Calculated properties

C17H15NO4 [P1] by HSE06+D3 => maximum first-shell bond length around oxygen 1.228 Å
In8Ga2AsPSb8 [C222] by MACE-MPA-0 (machine-learned potential) (remark: without LO-TO splitting) => top zone-centre optical mode 278 cm⁻¹
TaMoRuRh5 [Pmm2] by r²SCAN => computed band-gap energy 0.00 eV
ZrSi2 [P6_422] by MS0 => volume per atom 16.6 Å^3/atom [experiment: ZrSi2 (Cmcm): volume = 16.79 Å³/atom (diffraction)]